Computed values

r²SCAN shifted to the HSE06 gap run on KS₂AtO₈ (C2/m) finished: RI (long-wavelength limit) = 1.74, clamped-ion dielectric permittivity ε(∞) = 3.02, optical constant n at 589 nm = 1.78, birefringence in the long-wavelength limit = 0.293, optical anisotropy Δn (589 nm) = 0.332, Abbe number (ν_d) = 25
r²SCAN shifted to the HSE06 gap run on Cd₃UO₆ (R-3) finished: RI (long-wavelength limit) = 2.05, clamped-ion dielectric permittivity ε(∞) = 4.19, optical constant n at 589 nm = 2.10, birefringence in the long-wavelength limit = 0.020, optical anisotropy Δn (589 nm) = 0.023, Abbe number (ν_d) = 25
r²SCAN shifted to the HSE06 gap + spin-orbit coupling run on Ra₂MgUO₆ (Fm-3m) finished: RI (long-wavelength limit) = 2.00, clamped-ion dielectric permittivity ε(∞) = 4.00, optical constant n at 589 nm = 2.04, Abbe number (ν_d) = 33, optical absorption edge at 1 μm⁻¹ (direct transitions only) = 3.83 eV, theoretical blueshift of the absorption onset from the bandgap = 0.31 eV
r²SCAN+rVV10 shifted to the HSE06 gap run on Na₃Ce₂ZrSe₆ (C2/m) finished: RI (long-wavelength limit) = 2.75, clamped-ion dielectric permittivity ε(∞) = 7.54, optical constant n at 589 nm = 2.35, birefringence in the long-wavelength limit = 0.553, optical anisotropy Δn (589 nm) = 0.549, optical absorption edge at 1 μm⁻¹ (direct transitions only) = 0.72 eV
r²SCAN shifted to the HSE06 gap run on GaSnIrS2 (Cm) finished: RI (long-wavelength limit) = 3.26, clamped-ion dielectric permittivity ε(∞) = 10.6, optical constant n at 589 nm = 3.83, birefringence in the long-wavelength limit = 0.185, optical anisotropy Δn (589 nm) = 0.312, optical absorption edge at 1 μm⁻¹ (direct transitions only) = 1.51 eV
r²SCAN shifted to the HSE06 gap run on cubic Ca₄Al₆O₁₂(SO₄) finished: RI (long-wavelength limit) = 1.59, clamped-ion dielectric permittivity ε(∞) = 2.52, optical constant n at 589 nm = 1.60, Abbe number (ν_d) = 64, optical absorption edge at 1 μm⁻¹ (direct transitions only) = 7.17 eV, theoretical blueshift of the absorption onset from the bandgap = 0.71 eV; vs measured: Ca4Al6O12(SO4) (cubic, distorted sodalite type, I4132): refractive index 1.569 (at 589 nm)
r²SCAN+rVV10 shifted to the HSE06 gap run on BaV₂F₁₂ (C2) finished: RI (long-wavelength limit) = 1.70, clamped-ion dielectric permittivity ε(∞) = 2.88, optical constant n at 589 nm = 1.73, birefringence in the long-wavelength limit = 0.017, optical anisotropy Δn (589 nm) = 0.020, Abbe number (ν_d) = 27
r²SCAN shifted to the HSE06 gap + spin-orbit coupling run on Bi₇ScTi₆O₂₄ (P1) finished: RI (long-wavelength limit) = 2.38, clamped-ion dielectric permittivity ε(∞) = 5.68, optical constant n at 589 nm = 2.48, birefringence in the long-wavelength limit = 0.050, optical anisotropy Δn (589 nm) = 0.059, Abbe number (ν_d) = 20
r²SCAN shifted to the HSE06 gap run on BaLa₂MnS₅ (I4/mcm) finished: RI (long-wavelength limit) = 2.53, clamped-ion dielectric permittivity ε(∞) = 6.40, optical constant n at 589 nm = 2.74, birefringence in the long-wavelength limit = 0.019, optical anisotropy Δn (589 nm) = 0.040, optical absorption edge at 1 μm⁻¹ (direct transitions only) = 2.47 eV
r²SCAN+rVV10 shifted to the HSE06 gap run on Rb₂NdSmS₄ (P2/m) finished: RI (long-wavelength limit) = 2.16, clamped-ion dielectric permittivity ε(∞) = 4.67, optical constant n at 589 nm = 2.27, birefringence in the long-wavelength limit = 0.103, optical anisotropy Δn (589 nm) = 0.132, Abbe number (ν_d) = 14
r²SCAN+U shifted to the HSE06 gap run on Cs₂TiF₅ (Pmmm) finished: RI (long-wavelength limit) = 1.47, clamped-ion dielectric permittivity ε(∞) = 2.15, optical constant n at 589 nm = 1.48, birefringence in the long-wavelength limit = 0.016, optical anisotropy Δn (589 nm) = 0.016, Abbe number (ν_d) = 72
r²SCAN+rVV10 shifted to the HSE06 gap run on C₈H₁₀Ag₂N₆O₄S (C2/c) finished: RI (long-wavelength limit) = 1.83, clamped-ion dielectric permittivity ε(∞) = 3.35, optical constant n at 589 nm = 1.88, birefringence in the long-wavelength limit = 0.188, optical anisotropy Δn (589 nm) = 0.213, Abbe number (ν_d) = 23
r²SCAN shifted to the HSE06 gap run on Cs₂TlTiOF₅ (I4mm) finished: RI (long-wavelength limit) = 1.69, clamped-ion dielectric permittivity ε(∞) = 2.86, optical constant n at 589 nm = 1.71, birefringence in the long-wavelength limit = 0.121, optical anisotropy Δn (589 nm) = 0.134, Abbe number (ν_d) = 40
r²SCAN shifted to the HSE06 gap run on La₂MnCdAs₂O₂ (P-4m2) finished: RI (long-wavelength limit) = 2.97, clamped-ion dielectric permittivity ε(∞) = 8.81, optical constant n at 589 nm = 3.57, birefringence in the long-wavelength limit = 0.172, optical anisotropy Δn (589 nm) = 0.371, optical absorption edge at 1 μm⁻¹ (direct transitions only) = 1.95 eV
r²SCAN+U shifted to the HSE06 gap run on MnHfV2O6 (P1) finished: RI (long-wavelength limit) = 2.19, clamped-ion dielectric permittivity ε(∞) = 4.81, optical constant n at 589 nm = 2.33, birefringence in the long-wavelength limit = 0.130, optical anisotropy Δn (589 nm) = 0.211, optical absorption edge at 1 μm⁻¹ (direct transitions only) = 2.55 eV
r²SCAN shifted to the HSE06 gap run on SrTiO₃ (P4mm) finished: RI (long-wavelength limit) = 2.21, clamped-ion dielectric permittivity ε(∞) = 4.90, optical constant n at 589 nm = 2.30, birefringence in the long-wavelength limit = 0.013, optical anisotropy Δn (589 nm) = 0.019, Abbe number (ν_d) = 19; vs measured: SrTiO3 (Pm-3m): refractive index 2.409 (single crystal, at 589 nm); SrTiO3 (cubic perovskite, Pm-3m): electronic permittivity 5.1 (single crystal, ellipsometry); SrTiO3 (phase not stated): size of the birefringence 0.0024 (single crystal, fully 18O-substituted, approximate low-temperature maximum, under 1.40 kV/cm along [110], rotating analyzer)
r²SCAN shifted to the HSE06 gap run on Rb₂Li₂ZrO₄ (C2/m) finished: RI (long-wavelength limit) = 1.82, clamped-ion dielectric permittivity ε(∞) = 3.30, optical constant n at 589 nm = 1.85, birefringence in the long-wavelength limit = 0.063, optical anisotropy Δn (589 nm) = 0.068, Abbe number (ν_d) = 41
r²SCAN shifted to the HSE06 gap run on Na4RhPu3S8 (R-3m) finished: RI (long-wavelength limit) = 2.71, clamped-ion dielectric permittivity ε(∞) = 7.37, optical constant n at 589 nm = 2.11, birefringence in the long-wavelength limit = 0.596, optical anisotropy Δn (589 nm) = 0.298, optical absorption edge at 1 μm⁻¹ (direct transitions only) = 1.48 eV
r²SCAN+rVV10 shifted to the HSE06 gap run on C₁₁H₁₃CrNO₅S (P-1) finished: RI (long-wavelength limit) = 1.91, clamped-ion dielectric permittivity ε(∞) = 3.66, optical constant n at 589 nm = 2.02, birefringence in the long-wavelength limit = 0.191, optical anisotropy Δn (589 nm) = 0.298, Abbe number (ν_d) = 9.7
r²SCAN shifted to the HSE06 gap run on Mg₃Se₂S (Immm) finished: RI (long-wavelength limit) = 2.36, clamped-ion dielectric permittivity ε(∞) = 5.56, optical constant n at 589 nm = 2.46, birefringence in the long-wavelength limit = 0.001, optical anisotropy Δn (589 nm) = 0.002, Abbe number (ν_d) = 19
r²SCAN+rVV10 shifted to the HSE06 gap run on C₆H₁₄O₆ (P2₁) finished: RI (long-wavelength limit) = 1.57, clamped-ion dielectric permittivity ε(∞) = 2.48, optical constant n at 589 nm = 1.58, birefringence in the long-wavelength limit = 0.032, optical anisotropy Δn (589 nm) = 0.033, Abbe number (ν_d) = 80
r²SCAN shifted to the HSE06 gap run on Tl₂NiPu₃O₁₂ (C2/m) finished: RI (long-wavelength limit) = 2.36, clamped-ion dielectric permittivity ε(∞) = 5.59, optical constant n at 589 nm = 2.70, birefringence in the long-wavelength limit = 0.056, optical anisotropy Δn (589 nm) = 0.432, optical absorption edge at 1 μm⁻¹ (direct transitions only) = 2.15 eV
r²SCAN shifted to the HSE06 gap run on La2Ag2O2TeSe (P4mm) finished: RI (long-wavelength limit) = 2.65, clamped-ion dielectric permittivity ε(∞) = 7.01, optical constant n at 589 nm = 2.93, birefringence in the long-wavelength limit = 0.044, optical anisotropy Δn (589 nm) = 0.023, optical absorption edge at 1 μm⁻¹ (direct transitions only) = 2.14 eV
r²SCAN+U shifted to the HSE06 gap run on CoPdP₂O₇ (C2) finished: RI (long-wavelength limit) = 1.88, clamped-ion dielectric permittivity ε(∞) = 3.55, optical constant n at 589 nm = 1.97, birefringence in the long-wavelength limit = 0.282, optical anisotropy Δn (589 nm) = 0.361, optical absorption edge at 1 μm⁻¹ (direct transitions only) = 2.77 eV